[PBEsol] CuBGeS4 (I-4): elastic modulus C33 = 104.2 GPa, elastic modulus C44 = 55.70 GPa, Hill-averaged Poisson ratio = 0.268, speed of sound (longitudinal, polycrystalline) = 5.616 km/s, transverse elastic wave velocity in the polycrystal = 3.162 km/s, Debye temperature from elastic constants = 403.2 K
[SevenNet-l3i5 (machine-learned potential)] Ag2Pd2SbAs (P4mm): lowest optical phonon frequency at Γ (imaginary shown as negative) = 46.15 cm^-1
[r2SCAN+D3(BJ)] RuBi4Br2 (I4/m), +2% biaxial strain in the (110) plane (remark: doubtful: the cells may differ in a second way, such as a distortion that only some of them made, so their differences needn't come from the stated change): cell volume per atom = 32.0 Å³ per atom
[LDA] CuBiO2 (Pma2), at 5 GPa: cell volume per atom = 13.7 Å³ per atom
[rev-vdW-DF2] NbPb2S5Se (P3m1), on the lattice of NbSn2S5Se: calculated band gap = 0.00 eV
[r2SCAN+rVV10] MgSn2I6 (C2/m): cell volume per atom = 39.1 Å³ per atom
[B3PW91] Rh4BiP3S4 (R3), P1 order with 50% unlike pairs (remark: doubtful: it includes the strain energy of another functional's geometry): energy relative to the ordered R3 structure = 0.018 meV per atom
[rev-vdW-DF2] C2HgN2Se2 (Cmce): formation enthalpy = 0.63 eV per atom
[r2SCAN+D3(BJ)] C4H5N3O2 (P1) (remark: doubtful): cell parameter a = 3.916 Å, smallest first-neighbour distance of nitrogen = 1.230 Å; vs measured: a = 3.898, b = 5.723, c = 6.267 Å (single crystal, 104.8 K, single-crystal X-ray diffraction, on the paper's own axes)
[mTASK] BaNiBiO6 (P312), on the lattice of BaPtBiO6: average DOS within approximately ±0.2 eV of the Fermi level = 0.799 states/eV per atom, spin polarization P close to the Fermi level = -99.82 %, maximum local spin moment = 0.154 Bohr magnetons
[r2SCAN] Ni5LiP (P4/mmm), +4.5% uniaxial strain along [110]: net magnetic moment μ = 0.18 μB/atom
[v2-sregTM] CdHfSi2O7 (C2): threshold energy for strong absorption (10 per micrometer) = 5.286 eV, R(589 nm) = 9.315 %, optical constant n at 589 nm = 1.879, optical extinction coefficient at a wavelength of 589 nm = 0.000, optical constant n at 193 nm = 2.307, optical extinction coefficient at a wavelength of 193 nm = 0.714
[r2SCAN] β-PbO2 (P42/mnm), +3% shear strain between [001] and [110]: mean nearest-neighbor separation = 2.166 Å, smallest first-neighbour distance of oxygen = 2.161 Å, largest O–ligand distance in the first coordination shell = 2.205 Å
[PBEsol] MoRu2Co (Pmm2) (remark: without LO-TO splitting): highest optical phonon frequency at Γ = 238 cm^-1
[LDA] ScCu2Zn (Pm-3m): calculated band gap = 0.00 eV
[rVV10] C16H6Cl2N4 (P2_1/c), at 2 GPa: conduction-band effective mass = 1.83 m_e
[PBEsol+U] Cs2PtBr6 (Fm-3m), on the lattice of Cs2NpBr6: compression modulus = 5 GPa
[vdW-DF-cx] Ti4MnSe8 (R-3m) (remark: doubtful: it includes the strain energy of another functional's geometry): formation enthalpy = -1.07 eV per atom
[PBEsol] BaIrSiO6 (P312), +2.25% shear strain between [0001] and [11-20] (remark: doubtful): strain-induced change in total energy = 0.690 meV per atom, shear stress = 0.765 GPa
[MACE-MPA-0 (machine-learned potential)] HgAl2O4 (P-42m): cell volume per atom = 14.0 Å³ per atom
[PBEsol] Y3Co3Sn (Cmcm): formation enthalpy = -0.37 eV per atom
[HSE06] K4Sn4As2SbP (Cm), on the lattice of K4Pb4As2SbP: calculated band gap = 0.54 eV
[vdW-DF2] Sr2YFeO6 (Fm-3m): net magnetic moment μ = 0.30 μB/atom
[rev-vdW-DF2] W2CrTe4Se2 (P3m1), spins ferromagnetic: formation enthalpy = -0.13 eV per atom
[rev-vdW-DF2] PdS6Br2 (P-1), -1% uniaxial strain along [001]: cell volume per atom = 23.4 Å³ per atom
[HSE06] Cr4GeC2As (P-6m2): calculated band gap = 0.00 eV
[rSCAN] TaTi3C2Si2 (Pmm2) (remark: doubtful: it includes the strain energy of another functional's geometry): formation enthalpy = -0.38 eV per atom
[GFN1-xTB (tight binding)] Al4BP5 (I-4m2), on the lattice of Ga4BP5: GH = 39.48 GPa, Young's modulus (Voigt–Reuss–Hill average) = 99.16 GPa, elastic modulus C11 = 126.2 GPa, elastic modulus C12 = 27.33 GPa, elastic modulus C13 = 47.00 GPa, elastic modulus C33 = 114.5 GPa
[TM] In4BiAs2Sb (P-4m2): formation enthalpy = -0.03 eV per atom
[OFR2] In2Ga4Te5Se (Cm) (remark: doubtful: it includes the strain energy of another functional's geometry): formation enthalpy = -0.41 eV per atom
[PBEsol] Fe14CoNi (I4/mmm): cell parameter a = 5.598 Å, cell parameter along the c axis = 11.22 Å, crystallographic density Dx = 8.499 g/cc, mean nearest-neighbor separation = 2.420 Å, smallest first-neighbour distance of nickel = 2.439 Å, largest Ni–ligand distance in the first coordination shell = 2.439 Å
[LDA] BaAgCuSe2 (Cmme): directionally averaged hole effective mass (harmonic mean) = 0.502 m_e